First-principles data

magnesiochromite (magnesium chromite) | DFT-r2SCAN | cell length a 8.331 Å; vs measured: a = 8.32 Å (H1_1 (spinel type), diffraction)
RbPb2Cl5 in P21/c | HSEsol | cell length a 8.911 Å | cell length b 7.943 Å | c 12.496 Å | ∠(a, c) 90.14 degrees
rock-salt lead telluride in Fm-3m, No. 225 | optB86b-vdW | orientation-averaged shear modulus G 25.8 GPa | E (polycrystalline average) 64.3 GPa | ν (polycrystalline) 0.247 | elastic constant C11 120 GPa | elastic constant C12 3.5 GPa | elastic constant C13 3.5 GPa; vs measured: shear modulus = 22.6 GPa, Young's modulus = 56 GPa (cubic, 293 K, polycrystal average from single-crystal data), Poisson's ratio = 0.26, C11 = 107.95 GPa (single crystal, 303.2 K), C12 = 7.7 GPa (altaite, 298 K)
orthorhombic Cr₃B₄ in Immm, No. 71 | SCAN | formation energy from the elements -0.35 eV atom⁻¹; vs measured: formation enthalpy = -281.2 kJ/mol (orthorhombic, 298 K)
skutterudite LaRu₄Sb₁₂ | RPBE | cell length a 9.455 Å; vs measured: a = 9.277 Å (single crystal)
hcp rhenium in P6₃/mmc, No. 194 | vdW-DF2 | cell length a 2.837 Å | c 4.574 Å; vs measured: a = 2.762, c = 4.457 Å (hcp)
α-cobalt(II) iodide in P-3m1, No. 164 | HSE06+D3 (remark: D3 may have made this false; in its own antiferromagnetic order) | magnetization M 0.00 μ_B/atom
Ba6Ge25 in P4132 | r²SCANh | cell length a 14.621 Å; vs measured: a = 14.563 Å (298 K, XRD)
trigonal Mn₄Nb₂O₉ in P-3c1, No. 165 | r²SCAN+U | cell length a 5.321 Å | c 14.316 Å; vs measured: a = 5.326, c = 14.307 Å (synchrotron powder X-ray diffraction)
monoclinic Ga₄SnS₇ in Pc, No. 7, on the r2SCAN structure | r²SCAN0 | computed minimum direct band gap 4.42 eV; vs measured: band gap = 3.1 eV (monoclinic)
CsCl-type ammonium chloride in P-43m, No. 215 | BEEF-vdW | orientation-averaged shear modulus G 10.0 GPa | E (polycrystalline average) 25.5 GPa | ν (polycrystalline) 0.272 | elastic constant C11 39.2 GPa | elastic constant C12 8.3 GPa | elastic constant C13 8.3 GPa
filled skutterudite CeFe₄P₁₂ | rev-vdW-DF2 | elastic constant C33 359 GPa | elastic constant C44 129 GPa | elastic constant C66 129 GPa
CsGdCdSe3 in Cmcm | optB88-vdW (remark: in its own antiferromagnetic order) | magnetization M 0.00 μ_B/atom
CaPtO3 in Cmcm | vdW-DF-cx | orientation-averaged shear modulus G 76.1 GPa | E (polycrystalline average) 198 GPa | ν (polycrystalline) 0.299 | elastic constant C11 354 GPa | elastic constant C12 99.2 GPa | elastic constant C13 68.8 GPa
L21 Ru₂TiSi | PBE+D3 | computed VBM–CBM gap 0.00 eV; vs measured: band gap = 0.24 eV (polycrystal)
rhombohedral CsYTe₃O₈ in R-3, No. 148 | rVV10 | computed VBM–CBM gap 3.29 eV